Simulation summary

r2SCAN+rVV10 gives Tl3Cr2NpSe6 (space group C2/m) a volume per atom of 25 Å³ per atom.
DFT (r2SCAN) gives Sr2PdPuO6 (space group R-3) a volume per atom of 14 Å³ per atom.
DFT (r2SCAN) gives PuNiAsN (space group P4/nmm) a volume per atom of 15 Å³ per atom.
As measured, GdMnB4 (Pbam) has a volume of 9.87 Å³/atom (diffraction). DFT (r2SCAN) gives GdMnB4 (space group Pbam) a volume per atom of 10 Å³ per atom.
DFT (r2SCAN) predicts that Sc2RuZn (space group Fm-3m) has a volume per atom of 17 Å³ per atom.
DFT (r2SCAN) predicts that Y2Ag2Sn3 (space group Cmcm) has a volume per atom of 24 Å³ per atom.
DFT (r2SCAN) predicts that Fe3PtP8 (space group P2/m) has a volume per atom of 14 Å³ per atom.
Measurements on MgGeO3 (C2/c) find a volume of 10.88 Å³/atom (293 K, diffraction). DFT (r2SCAN) gives magnesium metagermanate (space group Pbca) a volume per atom of 11 Å³ per atom.
DFT (r2SCAN) predicts that La6InAl (space group P4/mmm) has a volume per atom of 32 Å³ per atom.
r2SCAN+U predicts that Ni2FeRhO6 (space group R3) has a volume per atom of 10 Å³ per atom.
r2SCAN+U predicts that Na2MnSiO4(CO3) (space group P21/m) has a volume per atom of 12 Å³ per atom.
DFT (r2SCAN) predicts that ZrTi3 (space group Pmmn) has a volume per atom of 19 Å³ per atom.
DFT (r2SCAN) predicts that Cs2Hg5 (space group C2/m) has a volume per atom of 37 Å³ per atom.
r2SCAN+rVV10 predicts that C38H34Br2P2Pd (space group P-1) has a volume per atom of 10 Å³ per atom.
r2SCAN+rVV10 predicts that La2OSe2 (space group Pnma) has a volume per atom of 25 Å³ per atom.
r2SCAN+rVV10 predicts that Cs4Sb2S5 (space group Cm) has a volume per atom of 38 Å³ per atom.
r2SCAN+U predicts that LiUIBr4 (space group C2/m) has a volume per atom of 42 Å³ per atom.
DFT (r2SCAN) gives MgIr2B2 (space group Fddd) a volume per atom of 14 Å³ per atom.
r2SCAN+rVV10 gives NaTl3Sb2Te6 (space group C2/m) a volume per atom of 32 Å³ per atom.
As measured, Cr2V4O13 (P21/c) has a volume of 14.33 Å³/atom (298 K, diffraction). r2SCAN+U gives Cr2V4O13 (space group P21/c) a volume per atom of 14 Å³ per atom.
Experimentally, C14H8F16I2N2 (P-1) has a volume of 12.67 Å³/atom (90 K, diffraction). r2SCAN+rVV10 predicts that C14H8F16I2N2 (space group P-1) has a volume per atom of 12 Å³ per atom.
DFT (r2SCAN) predicts that Rh3Sn (space group Pm-3m) has a volume per atom of 15 Å³ per atom.
DFT (r2SCAN) gives ThRhSiH (space group P4/nmm) a volume per atom of 16 Å³ per atom.
r2SCAN+rVV10 predicts that Tl3UNp2S6 (space group C2/m) has a volume per atom of 27 Å³ per atom.
r2SCAN+rVV10 predicts that Ca3PbCl8 (space group R-3m) has a volume per atom of 28 Å³ per atom.
DFT (r2SCAN) predicts that Ba2ZnIn3Ga4 (space group P-4m2) has a volume per atom of 25 Å³ per atom.
DFT (r2SCAN) predicts that BaSrO2 (space group R-3m) has a volume per atom of 19 Å³ per atom.
DFT (r2SCAN) predicts that KNa2IrO4 (space group I-4) has a volume per atom of 15 Å³ per atom.
r2SCAN+rVV10 predicts that SbI2Br3Cl6 (space group C2/m) has a volume per atom of 32 Å³ per atom.
r2SCAN+rVV10 gives Ti5Te6Se2 (space group C2/m) a volume per atom of 25 Å³ per atom.
r2SCAN+rVV10 gives MgNpCl6 (space group R-3) a volume per atom of 25 Å³ per atom.
r2SCAN+rVV10 predicts that SrCaPCl (space group P3m1) has a volume per atom of 31 Å³ per atom.